Ba2CdTeO6 (I4/m): theory against experiment

Band gap: calculated: DFT-HSE06 3.02 eV; r2SCAN+rVV10 2.00 eV | expt.: 3.3 eV (powder, diffuse reflectance)